First-principles data

1. tetragonal strontium copper tellurate (I4/m, no. 87): r²SCAN+rVV10 formation energy -2.11 eV per atom
2. orthorhombic FeCoSi (No. 62): DFT (r2SCAN) shear modulus μ 51 GPa, Young's modulus E 141 GPa
3. BaGaAlS4 (P4/nbm): DFT (r2SCAN) mass density 3.31 g cm⁻³, energy above the lowest-energy combination of other phases 9 meV per atom, atomisation energy per atom 4.46 eV per atom
4. tetragonal Nb$_{3}$As (No. 86): DFT (r2SCAN) formation energy -0.51 eV per atom
5. (001)-oriented triclinic VS$_{2}$Cl$_{2}$ surface (No. 2): r²SCAN+D4 surface formation energy 0.10 J/m2
6. (103)-oriented tetragonal Pd$_{3}$Cu$_{2}$ surface (No. 123): DFT (r2SCAN) work function Φ 4.90 eV
7. Ag16Sn7WTe16Se8 (Pm): r²SCAN+rVV10 cell volume per atom 30.7 A^3/atom
8. cubic SrGeO$_{3}$ (No. 221): DD-RSH-CAM with spin-orbit coupling calculated E$_{g}$^dir − E$_{g}$ (DD-RSH-CAM) 0.64 eV
9. CuPt-ordered InGaP2 (R3m): DFT (r2SCAN) formation energy -0.41 eV per atom
10. orthorhombic Nb$_{3}$MoRu (No. 63): DFT (r2SCAN) shear modulus μ 98 GPa, Young's modulus E 257 GPa
11. Zn$_{2}$SiO$_{4}$ phase II, Ag in an interstitial position: r²SCAN, against HSE06's band edges deepest defect level measured from the nearest band edge 1.23 eV
12. monoclinic Ti$_{6}$CN$_{2}$ (No. 12): DFT (r2SCAN) total magnetic moment per atom 0.00 Bohr magnetons per atom
13. monoclinic CdSnBr$_{4}$ (No. 12): a hybrid's calculation of manganese's light (HSE06 ΔSCF on r²SCAN+U's structure, scaled to measurement) Mn²⁺ photoluminescence (PL) energy 1.946 eV
14. β′-As$_{2}$Te$_{3}$, start: r²SCAN: G0W0 from r²SCAN lowest direct r2SCAN+G0W0 bandgap 0.61 eV, lowest direct bandgap relative to the fundamental bandgap (one-shot GW from r2SCAN) 0.03 eV [observed: As2Te3 (monoclinic, C2/m): band gap 1.0 eV (0 K)]
15. Sc3VO6 (Ia-3): r²SCAN+U maximum atomic magnetic moment μ$_{max}$ 1.57 Bohr magnetons, J$_{s}$ 0.00 T, ferromagnetic stabilization energy relative to the lowest competing magnetic order -1 meV per magnetic atom
16. monoclinic Zr$_{2}$NbC$_{2}$ (No. 12): DFT (r2SCAN) shear modulus μ 103 GPa, Young's modulus E 261 GPa